Calculated properties

When ScGa2BP4 (Pm) is calculated with DFT (PBE), the hole effective mass m_h* harmonically averaged over directions is 0.700 m_0.

We ran PET-OMat-S (machine-learned potential) on Nb2AsP (Cm) (+1% uniaxial strain along [001]) and found that its mean atomic volume is 17.1 A^3/atom.

When NaMoC₃ (Pm-3m) is calculated with DFT-LDA, the ρ is 3.854 g/cm³, the mean nearest-neighbour distance is 2.197 Å, the lattice parameter along the a axis is 4.057 Å and the average C-site bond length (2 nearest neighbors) is 2.029 Å.

When MnNiP2S6 (C2) is calculated with rev-vdW-DF2, the lattice parameter along the a axis is 5.883 Å, the lattice constant b is 10.20 Å, the lattice parameter c is 6.614 Å, the ρ is 3.220 g/cm³, the mean nearest-neighbour distance is 2.135 Å and the cell angle beta (conventional cell) is 107.0 °.

We ran SevenNet-l3i5 (machine-learned potential) on TiNbSi4 (F222) (+0.8% uniaxial strain along [100]) and found that its mean atomic volume is 14.5 A^3/atom.

When antimony telluride (Sb₂Te₃) (R-3m) is calculated with PBE+D3 (remark: without LO-TO splitting), the maximum zone-center phonon frequency (no LO-TO splitting) is 162 cm^-1. Experimentally, Sb2Te3 (R-3m) has a highest zone-centre phonon of 165 cm⁻¹ (rhombohedral, Raman spectroscopy).

We ran DFT (PBE) on HfZr₃O₈ (Pmm2) (+6.75% shear deformation between [100] and [010]) (remark: doubtful) and found that its hole effective mass m_h* harmonically averaged over directions is 1.226 m_0.

When AgAl₅S₈ (F-43m) is calculated with DFT (PBE), the mean atomic volume is 18.9 A^3/atom.

We ran MACE-MPA-0 (machine-learned potential) on Ru₂PtIrSi₄ (Pm) and found that its mean atomic volume is 14.3 A^3/atom.

We ran PET-MAD-S 1.6 (machine-learned potential) on Nb3MoCrN5 (P3m1) (at 9 GPa) and found that its mean atomic volume is 9.9 A^3/atom.

We ran DFT (PBE) on Sr₂In₂AlPb (P3m1) and found that its mean atomic volume is 30.8 A^3/atom.

We ran MACE-MPA-0 (machine-learned potential) on CsLuHf₂O₆ (Pmm2) (remark: without LO-TO splitting) and found that its maximum zone-center phonon frequency (no LO-TO splitting) is 700 cm^-1.